1. Ga4NP2Sb (P3m1): DFT-r2SCAN lattice parameter a 3.805 Å, c lattice constant 12.67 Å, mass density 4.982 g/cm^3, avg. NN distance rNN 2.246 Å
2. AsB5N3P (Imm2), under 6 GPa: DFT-r2SCAN lattice parameter a 2.844 Å, lattice constant b 2.854 Å, c lattice constant 20.09 Å, mass density 4.115 g/cm^3, avg. NN distance rNN 1.716 Å, shortest center-to-vertex distance in the B coordination polyhedron 1.648 Å
3. CaAl2B2O7 (R32), at 8 GPa: DFT-r2SCAN lattice parameter a 4.707 Å, c lattice constant 23.01 Å, mass density 2.568 g/cm^3, avg. NN distance rNN 1.511 Å, shortest center-to-vertex distance in the Ca coordination polyhedron 2.303 Å, maximum distance from Ca to its first-shell neighbors 2.303 Å
4. MgSe3TeZn3 (P3m1): DFT-HSE06 lattice parameter a 4.155 Å, c lattice constant 13.61 Å, mass density 4.776 g/cm^3, avg. NN distance rNN 2.510 Å, shortest center-to-vertex distance in the Se coordination polyhedron 2.469 Å, maximum distance from Se to its first-shell neighbors 2.590 Å
5. AsCu3Se4 (P-43m): DFT-r2SCAN lattice parameter a 5.557 Å, mass density 5.626 g/cm^3, avg. NN distance rNN 2.394 Å, shortest center-to-vertex distance in the Se coordination polyhedron 2.381 Å, maximum distance from Se to its first-shell neighbors 2.484 Å [experiment: AsCu3Se4 (sphalerite): density = 5.61 g/cm³ (experimental)]
6. C2CsO2 (C2/m), uniaxial strain ∥ [010]: -1.2%: DFT-r2SCAN lattice parameter a 11.12 Å, lattice constant b 6.934 Å, c lattice constant 4.887 Å, mass density 3.332 g/cm^3, avg. NN distance rNN 1.610 Å, shortest center-to-vertex distance in the Cs coordination polyhedron 3.048 Å [experiment: C2CsO2 (C2/m): a = 11.177, b = 7.045, c = 4.742 Å (295 K, X-ray powder diffraction, on the paper's own axes)]
7. RaSSrTe (R3m), uniaxial strain ∥ [0001]: +1%: DFT-r2SCAN lattice parameter a 4.672 Å, c lattice constant 23.49 Å, mass density 5.310 g/cm^3, avg. NN distance rNN 3.242 Å, shortest center-to-vertex distance in the Sr coordination polyhedron 3.164 Å, maximum distance from Sr to its first-shell neighbors 3.331 Å
8. BeO (P42/mnm), -1% uniaxial strain along [001]: DFT-r2SCAN lattice parameter a 4.623 Å, c lattice constant 2.659 Å, mass density 2.924 g/cm^3, avg. NN distance rNN 1.608 Å, shortest center-to-vertex distance in the Be coordination polyhedron 1.608 Å, maximum distance from Be to its first-shell neighbors 1.673 Å [experiment: unstrained BeO (P42/mnm): a = 4.75, c = 2.47 Å (diffraction); unstrained BeO (rutile, P42/mnm): density = 2.69 g/cm³ (high-temperature form, above about 2050 C)]